[GGA-PBE] ordered Zr0.5Ti0.5Si(100) slab [#11], slab thickness = 10.3 Å: DOS near EF (about ±0.2 eV) = 0.566 states/eV per atom
[GGA-PBEsol] BCSc(11-20) slab [#194], slab thickness = 4.4 Å: DOS near EF (about ±0.2 eV) = 0.479 states/eV per atom
[r2SCAN meta-GGA] Cu2Sb2Sr(100) slab [#129], slab thickness = 4.5 Å: DOS near EF (about ±0.2 eV) = 0.378 states/eV per atom
[r2SCAN meta-GGA] L10-ordered GaMn(110) slab, slab thickness = 5.8 Å: DOS near EF (about ±0.2 eV) = 0.571 states/eV per atom, spin polarisation in the vicinity of the Fermi level = -45.85 %, maximum local spin moment = 3.794 μB
[DFT-LDA] hcp Ag [P63/mmc], (0001) surface, 7.1 Å film: DOS near EF (about ±0.2 eV) = 0.298 states/eV per atom
[GGA-PBE] HfSiTa(110) slab [#69], slab thickness = 6.7 Å: DOS near EF (about ±0.2 eV) = 0.996 states/eV per atom
[GGA-PBEsol] CoNi [#227]: DOS near EF (about ±0.2 eV) = 1.074 states/eV per atom, spin polarisation in the vicinity of the Fermi level = -74.20 %, maximum local spin moment = 1.682 μB; vs experiment: CoNi (alloy, Fm-3m): ordered moment 1.8 μB (for Co, neutron diffuse scattering)
[GGA-PBE] RuRhAgAl [F-43m], (110) surface, 6.6 Å film: DOS near EF (about ±0.2 eV) = 1.261 states/eV per atom